Formula; Space group; Case; Method; Volume per atom [Å^3/atom]; measured
CsRbNaAs; P6_3mc; at 2 gigapascals; r²SCAN; 34; -
CuBSSe; Cc; biaxial ε∥ = +1.6%, (100) plane; HSE; 16; -
MnFe3Co2Ni2; Amm2; at 20 gigapascals; MEAM (force field); 11; -
Bi2TeO6; Cmce; -1% biaxial strain in the (100) plane; r²SCAN; 13; -
TaPd2In; P4/mmm; -; GGA-PBEsol; 17; -
VTe2; P-6m2; FM ordering; optPBE-vdW; 28; VTe2 (C2/m): volume 24.47 Å³/atom (diffraction)
NiCu4; P4_2/m; -; EAM (force field); 12; -
Ti2CoNiSi2; R3m; biaxial ε∥ = +1%, (0001) plane; r²SCAN; 15; -
Pt6CoSi7; P4/mmm; -; GGA-PBEsol; 14; -
WO2; Fm-3m; -; GGA-PBEsol; 10; WO2 (P21/c): volume 11.09 Å³/atom (diffraction)
LaIrCoO6; P312; at 8 gigapascals; GGA-PBEsol; 12; -
LuGaO3; C2/m; -; r²SCAN; 12; -
BaPb2; P6/mmm; -; r²SCAN; 40; -
TiNb11; Immm; -; MACE-MPA-0 (machine-learned potential); 18; -
NbS2; R-3m; -2% uniaxial strain parallel to [11-20]; rVV10; 20; -
Cd4HgSe2Te3; R3m; -; HSE; 33; -
Pt3IrGe4; C2/m; -; r²SCAN; 17; -
Mg2CdHgTe4; I-4; -; r²SCAN; 35; -
NiCo2S4; Fd-3m; biaxial ε∥ = -2%, (001) plane; r²SCAN; 14; -
Ga6Al2Se5S3; P3m1; at 1 gigapascals; PET-MAD-S 1.6+D3(BJ) (machine-learned potential); 23; -
Hf4AuZnC2; P-6m2; -; TM; 16; -
Pb2Hg2ZnSe5; I-4m2; -; GGA-PBEsol; 31; -
La4ZnCdAs8; I-42m; +1% uniaxial strain along [100]; r²SCAN; 25; -
MgCuInTe3; Cm; -; N12; 31; -